Simulation summary

fluorite-type CoSi2 (space group Fm-3m)
functional: derived from a Pourbaix diagram (r2SCAN, with tabulated energies of ions and oxides)
max. ΔG_pbx per Co atom (pH 0, −0.2 to 0.2 V): 9.87 eV